Calculated properties

At the GGA-PBEsol level, MnCuGa [P-6m2] shows a volume of 12.7 Å^3/atom. At the GGA-PBEsol level, monoclinic wolframite-type copper(II) tungstate (remark: not the ground state) shows a volume of 10.7 Å^3/atom. When CuWO4 (P-1) is measured, the volume is 11.10 Å³/atom (diffraction). At the LDA level, ordered Al2Se1.5S1.5 [Cm, no. 8] shows a volume of 20.5 Å^3/atom. According to GGA-PBEsol, orthorhombic zinc germanium nitride has a volume of 11.3 Å^3/atom. When ZnGeN2 (Pna21) is measured, the volume is 11.40 Å³/atom (diffraction). According to r²SCAN, In4PAsBiSb [Pm] has a volume of 31.7 Å^3/atom. According to GGA-PBEsol, ScZr2P [Cmcm, no. 63] has a volume of 19.3 Å^3/atom. At the GGA-PBEsol level, UFe2P2 [I4/mmm, no. 139] shows a volume of 13.0 Å^3/atom. At the r²SCAN+rVV10 level, PdPbF6 [R-3m, no. 166] shows a volume of 13.1 Å^3/atom. At the r²SCAN+rVV10 level, LuNiAl2 [Cmcm, no. 63] shows a volume of 16.6 Å^3/atom. According to r²SCAN, RhPt [I4_1/amd, no. 141] has a volume of 14.5 Å^3/atom. At the r²SCAN level, CdHg2S3 [Imm2, no. 44] shows a volume of 25.8 Å^3/atom. According to MACE-MPA-0 (machine-learned potential), Ca4Ga2Al [R-3m, no. 166] has a volume of 28.0 Å^3/atom. According to MACE-MPA-0 (machine-learned potential), Ta2CoNi5Al4 [I4/mmm] has a volume of 12.7 Å^3/atom. At the r²SCAN level, Hf2TiGa2 [P4/mbm] shows a volume of 18.4 Å^3/atom. According to N12, LaZn3Si [Fmm2, no. 42] has a volume of 18.2 Å^3/atom. According to HSE, lanthanum sesquisulfide (La2S3) [C2/m, no. 12] has a volume of 31.6 Å^3/atom. Experiment gives La2S3 (Pnma) a volume of 25.78 Å³/atom (diffraction).